{"formula": "CaAlLaGa", "sg": "F4̄3m", "xc": "vdW-DF-C09", "formation energy [eV per atom]": -0.43}
{"formula": "AlTe", "sg": "Fm3̄m", "xc": "PET-OMAD-S (machine-learned potential)", "remark": "without LO-TO splitting", "highest phonon wavenumber at q = 0 (without LO–TO splitting) [cm^-1]": 160}
{"formula": "rock-salt GaN", "sg": "Fm-3m", "case": "-3% biaxial strain in the (111) plane, other dimensions held", "xc": "PBEsol", "remark": "without LO-TO splitting", "highest phonon wavenumber at q = 0 (without LO–TO splitting) [cm^-1]": 320, "measured": "unstrained GaN (F-43m): highest zone-centre phonon = 552 cm⁻¹"}
{"formula": "Mg₂Cd₂Zn₂Se₅S", "sg": "C2", "xc": "PBEsol", "electron band mass [m_e]": 0.12}
{"formula": "CsLaTe2", "sg": "R-3m", "xc": "PBEsol", "electron band mass [m_e]": 0.50}
{"formula": "V₂TiSiC₄", "sg": "P3m1", "xc": "HSE06", "volume per atom [Å³/atom]": 11.3}
{"formula": "HfSi₅C₆", "sg": "R3", "xc": "r2SCAN", "unit-cell parameter a [Å]": 5.530, "c [Å]": 15.13, "mass per unit volume [g cm⁻³]": 4.862, "mean nearest-neighbour distance [Å]": 1.901, "min. Si–1NN distance [Å]": 1.846, "maximum distance from Si to its first-shell neighbors [Å]": 1.990}
{"formula": "Nb₆CN₅", "sg": "R32", "xc": "PET-OMat-S (machine-learned potential)", "stiffness matrix element C44 [GPa]": 185.3, "ν (Hill average)": 0.228, "polycrystalline longitudinal sound velocity [km/s]": 8.498, "polycrystalline transverse sound velocity [km/s]": 5.047, "θ_D^el [K]": 743.5}